{"compound": "MgHfPtZn", "space_group": "F-43m", "system": "+0.75% biaxial strain in the (001) plane", "method": "MACE-MPA-0 (machine-learned potential)", "remark": "without LO-TO splitting", "highest Γ-point phonon frequency [cm⁻¹]": 257}
{"compound": "rhombohedral BaSeSO6", "space_group": "R3", "system": "+1.6% (0001) biaxial strain, out-of-plane dimension fixed", "method": "r²SCAN+D3(BJ)", "remark": "without LO-TO splitting", "highest Γ-point phonon frequency [cm⁻¹]": 1251}
{"compound": "orthorhombic CsGaH2 (cesium gallium hydride)", "space_group": "Cmcm", "method": "PET-OMAD-S (machine-learned potential)", "remark": "without LO-TO splitting", "highest Γ-point phonon frequency [cm⁻¹]": 1576}
{"compound": "anti-CdI2-type dititanium oxide", "system": "[11-20], [1-100] shear strain component = +1.5%", "method": "PET-OMat-S (machine-learned potential)", "remark": "without LO-TO splitting", "highest Γ-point phonon frequency [cm⁻¹]": 499}
{"compound": "tetragonal ordered MoGe0.5Si1.5", "space_group": "P4/mmm", "method": "HSE", "remark": "without LO-TO splitting", "highest Γ-point phonon frequency [cm⁻¹]": 444}
{"compound": "orthorhombic ordered Zn0.2Hg0.8S0.2Te0.8", "space_group": "Imm2", "method": "r²SCAN", "remark": "without LO-TO splitting", "highest Γ-point phonon frequency [cm⁻¹]": 223}
{"compound": "tetragonal Ta-V-Ir compound TaVIr2", "space_group": "I-4m2", "system": "with the lattice vectors of TaCoIr2", "method": "GGA-PBEsol", "remark": "without LO-TO splitting", "highest Γ-point phonon frequency [cm⁻¹]": 300}
{"compound": "rhombohedral BeHgZn3S5 (beryllium mercury zinc sulfide)", "space_group": "R3m", "method": "GGA-PBEsol", "remark": "without LO-TO splitting", "highest Γ-point phonon frequency [cm⁻¹]": 590}
{"compound": "Cu2GeSe2Te", "space_group": "Imm2", "method": "PET-OMAD-S (machine-learned potential)", "remark": "without LO-TO splitting", "highest Γ-point phonon frequency [cm⁻¹]": 251}
{"compound": "ilmenite-type MnNiO3", "system": "biaxial ε∥ = -2%, (0001) plane", "method": "PET-OMat-S (machine-learned potential)", "remark": "without LO-TO splitting", "highest Γ-point phonon frequency [cm⁻¹]": 644}
{"compound": "orthorhombic ordered Mg0.5Cd0.5Se", "space_group": "Pmn21", "method": "PET-OMAD-S (machine-learned potential)", "remark": "without LO-TO splitting", "highest Γ-point phonon frequency [cm⁻¹]": 269}
{"compound": "rhombohedral ZrTi2B6 (zirconium titanium boride)", "space_group": "R-3m", "system": "with the lattice vectors of Ti2GaB6", "method": "r²SCAN", "remark": "without LO-TO splitting", "highest Γ-point phonon frequency [cm⁻¹]": 970}
{"compound": "orthorhombic lutetium monosilicide", "space_group": "Cmcm", "method": "HISS", "remark": "without LO-TO splitting", "highest Γ-point phonon frequency [cm⁻¹]": 378}
{"compound": "hexagonal niobium monoselenide", "space_group": "P63/mmc", "system": "with the lattice vectors of NbS", "method": "LDA", "remark": "without LO-TO splitting", "highest Γ-point phonon frequency [cm⁻¹]": 323}
{"compound": "kusachiite (copper bismuthate)", "method": "SevenNet-0 (machine-learned potential)", "remark": "not the ground state; without LO-TO splitting", "highest Γ-point phonon frequency [cm⁻¹]": 494, "measured": "Bi2CuO4 (P4/ncc): highest zone-centre phonon 589 cm⁻¹ (film, 700 nm, 295 K, Raman)"}
{"compound": "hexagonal CsC (cesium carbide)", "space_group": "P-62m", "method": "GGA-PBEsol", "remark": "without LO-TO splitting", "highest Γ-point phonon frequency [cm⁻¹]": 1836}